Rb3GePSe7 (P-1): theory against experiment

Volume
- calculated, r²SCAN+rVV10: 31.57 Å³/atom
- expt.: 32.03 Å³/atom (293 K, diffraction)